Mo2Se8TaW in Pmm2 by PBE+D3(BJ) => mean atomic volume 20.1 Å^3/atom
HfSi4TaTi2 in Pmmm, +2% biaxial strain in the (001) plane by DFT-PBEsol => cell parameter a 3.709 Å, unit cell dimension b 4.505 Å, cell parameter along the c axis 7.421 Å, ρ 7.600 g/cm³, average nearest-neighbor distance 2.611 Å, shortest bond length from Hf to its first coordination sphere 2.649 Å
indium(II) sulfide in C2/m by PBE+D3(BJ) => calculated smallest direct gap 1.466 eV [lab value: InS (Pnnm): smallest direct gap = 2.45 eV (single crystal, 290 K, electroreflectance)]
MnP-type PdSi in Pnma, +1.5% biaxial strain in the (001) plane by rev-vdW-DF2 => density of states N(E) averaged over approximately EF ± 0.2 eV 0.289 states/eV per atom
LaMnMg2 in P4/mmm by LAK => calculated bandgap energy 0.00 eV
NiAs-type rhodium monotelluride, on the lattice of RhBi by DFT (r2SCAN) => calculated bandgap energy 0.00 eV
In2GaAlS6 in P-6m2, at 2 GPa by DFT-PBE => calculated smallest direct gap 0.553 eV
ordered InP0.25Sb0.75 in Cm, +2.4% biaxial strain in the (010) plane by DFT-PBEsol => cell parameter a 15.26 Å, unit cell dimension b 4.426 Å, cell parameter along the c axis 7.978 Å, ρ 5.355 g/cm³, average nearest-neighbor distance 2.716 Å, shortest bond length from In to its first coordination sphere 2.596 Å
C5HfTa2W2 in Imm2, +2.4% uniaxial strain along [010] by DFT (r2SCAN) => mean atomic volume 11.2 Å^3/atom
CdCu2F8Zn in I422 by PBE+U => magnetic moment 0.17 Bohr magnetons per atom
AsBr2Cr2I in Pmm2, on the lattice of Cr2PBr2I by DFT (LDA) => density of states N(E) averaged over approximately EF ± 0.2 eV 0.351 states/eV per atom, spin polarization near EF 91.13 %, largest local magnetic moment (spin contribution) 3.425 μ_B
CdHgS4Zn2 in Cm, -3% biaxial strain in the (100) plane by DFT-PBEsol => calculated smallest direct gap 0.709 eV